First-principles data

When the (110) surface of AgO (C2/c) is calculated with DFT-PBEsol, the E_vac − E_F is 5.82 eV.

We ran DFT-r2SCAN on ZrScN2 (P-3m1) and found that its G-modulus is 164 GPa and its E is 399 GPa.

We ran r2SCAN+rVV10 on Bi8Ir3Rh4NiHf7Lu (R3m) and found that its density is 13.34 g/cc, its decomposition energy (negative if stable) is 11 meV atom⁻¹ and its cohesive energy per atom is 5.82 eV per atom.

When α-AgMgSb is calculated with DFT-HSE06, the calculated VBM–CBM gap is 0.30 eV. In experiments on it, the band gap is 0.16 eV (estimate from experiment).

We ran PBEsol, from the Fermi surface on Pd3Ti (I4/mmm) and found that its mean plasma frequency is 3.86 eV.

When a (10-3)-oriented ZrTe2S surface (P21/m) is calculated with r2SCAN+D4, the surface energy σ is 0.18 J/m².

When Al3CdCuSb2Te3 (P1) (temperature: 300) is calculated with Boltzmann equation in PET-MAD, on a structure that the potential relaxed and DFT didn't, the Tr(κ_L)/3 at 300 K (BTE, ML interatomic potential) is 6.69 W m⁻¹ K⁻¹, the MLIP-BTE lattice thermal conductivity κ_L in the best-conducting direction at 300 K is 7.03 W m⁻¹ K⁻¹, the κ_L along the lowest-κ direction at 300 K (MLIP, BTE) is 6.36 W m⁻¹ K⁻¹, the κ_L,max/κ_L,min at 300 K (MLIP, BTE) is 1.11, the average isotopically pure lattice thermal conductivity at 300 K (BTE, machine-learning potential) is 6.79 W m⁻¹ K⁻¹ and the average phonon linewidth-to-frequency ratio at 300 K from the Boltzmann transport equation with a machine-learned interatomic potential is 1.23 %.

When IrPt2TeSe5 (Pm) is calculated with DFT-HSE06, the calculated VBM–CBM gap is 0.54 eV.

When the (201) surface of Sr2Al (C2/m) is calculated with DFT-r2SCAN, the E_vac − E_F is 2.35 eV.

We ran DFT-r2SCAN on a (100)-oriented Mo2BaO7 surface (Pa-3) and found that its IP is 7.98 eV.

When ZnCd2Cu3 (P63/mmc) is calculated with DFT-r2SCAN, the volume is 14.6 A^3/atom.

We ran r2SCAN, for the best-conducting or the mean polarisation on FeCo6Ga5 (Cmmm) (remark: above a zero of ε1 at 1.14 eV that is too damped to count) and found that its lowest plasmon resonance energy (max-conductivity or avg. polarization) is 18.40 eV.